DFT results

With r2SCAN+rVV10, we obtain for Ti4Co2Al3Ga3 in I4/mmm, No. 139 a net magnetic moment of 0.11 μB per atom.
Calculations on FeC2N2S2 in P-1, No. 2 with BEEF-vdW yield a net magnetic moment of 0.00 μB per atom.
Calculations on ZrTaMn2 in Cmmm, No. 65 with r2SCAN-L yield a net magnetic moment of 0.12 μB per atom.
Calculations on LaCo2In2B in P4/mmm with AM05 yield a net magnetic moment of 0.25 μB per atom.
Calculations on CrMoNi10 in I4/mmm with r²SCAN (remark: doubtful) yield a net magnetic moment of 0.59 μB per atom.
Measurements on unstrained Fe0.5Pd0.5 (alloy, Fm-3m) find a saturation moment per atom of 1.586 μB. Calculations on iron palladium in I41/amd, No. 141 (-0.5% biaxial strain parallel to (001)) with OFR2 yield a net magnetic moment of 1.66 μB per atom.
With GGA-PBEsol, we obtain for WMoIrCo in Pmmm, No. 47 (lattice parameters set to WMoIrPt values) a net magnetic moment of 0.00 μB per atom.
Calculations on Ru3Al in Fm-3m, No. 225 with PBEsol+SOC yield a net magnetic moment of 0.33 μB per atom.
Calculations on Ni7Ag in Fm-3m, No. 225 (lattice parameters set to Pd7Ag values) with LDA yield a net magnetic moment of 0.56 μB per atom.
With HSE06, we obtain for Sr2Mn2OTe2F2 in I4/mmm, No. 139 (under uniaxial strain of -1.5% in the [110] direction, other dimensions fixed) a net magnetic moment of 0.00 μB per atom.
Calculations on K3MgCoBiO6 in C2, No. 5 with HSEsol yield a net magnetic moment of 0.25 μB per atom.
In the lab, Fe2CoGe (F-43m) shows a saturation moment per atom of 1.35 μB (polycrystal, 5 K, SQUID magnetometry at 5 T). With GGA-PBEsol, we obtain for Fe2CoGe in P4/mmm, No. 123 a net magnetic moment of 1.27 μB per atom.
Calculations on yttrium chromite in R-3c, No. 167 with SCAN+rVV10 (remark: not the ground state) yield a net magnetic moment of 0.60 μB per atom.
With r²SCAN, we obtain for Fe10SiGe in C2/m, No. 12 a net magnetic moment of 2.12 μB per atom.
Calculations on SrMoF6 in P312 with PBEsol+SOC yield a net magnetic moment of 0.25 μB per atom.
With GGA-PBEsol, we obtain for La3FeRu2Co6 in C2/m, No. 12 (remark: doubtful: it relaxed to a cell whose proportions differ from the given one's by over 8%) a net magnetic moment of 0.64 μB per atom.
With BLYP, we obtain for CrCoSe2 in P-31m, No. 162 a net magnetic moment of 1.17 μB per atom.
With AM05, we obtain for MnFeAl3 in Cmcm a net magnetic moment of 0.33 μB per atom.
With r²SCAN, we obtain for BaMnO2 in Cmcm (on the lattice of BaCuO2) a net magnetic moment of 0.92 μB per atom.
Calculations on Co2AuIn in P4/mmm, No. 123 with LDA (VWN) yield a net magnetic moment of 0.48 μB per atom.
With HSE06, we obtain for ScMnNi4 in F-43m, No. 216 a net magnetic moment of 0.97 μB per atom.
With r²SCAN, we obtain for VWSe2Te2 in P3m1, No. 156 a net magnetic moment of 0.16 μB per atom.
With HSE12, we obtain for MgMnPt2 in Pmmm a net magnetic moment of 0.00 μB per atom.
Calculations on LiOsF6 in P312, No. 149 with GAM yield a net magnetic moment of 0.38 μB per atom.
With r²SCAN, we obtain for Ge2MnSe4 in R-3m (at 3 GPa) a net magnetic moment of 0.52 μB per atom.
Calculations on VTiTaO6 in P42nm with GGA-PBEsol yield a net magnetic moment of 0.22 μB per atom.
With LDA+SOC, we obtain for BaCo2F6 in P-31m, No. 162 ([11-20] axis strained uniaxially by +2.4%) a net magnetic moment of 0.67 μB per atom.
With GGA-PBEsol, we obtain for TaV2S5Se in P3m1 a net magnetic moment of 0.19 μB per atom.
With GGA-PBEsol, we obtain for YMn2In in R3m (remark: doubtful) a net magnetic moment of 0.03 μB per atom.
Calculations on cobalt metaborate in C2/c, No. 15 with PBEsol+U (remark: not the ground state) yield a net magnetic moment of 0.43 μB per atom.
With HSE03, we obtain for MnFe2Co3 in P4/mmm, No. 123 a net magnetic moment of 2.39 μB per atom.
With GGA-PBEsol, we obtain for Fe2PtPd in P4/mmm, No. 123 (+2.4% biaxial strain parallel to (001), zero out-of-plane strain) a net magnetic moment of 1.68 μB per atom.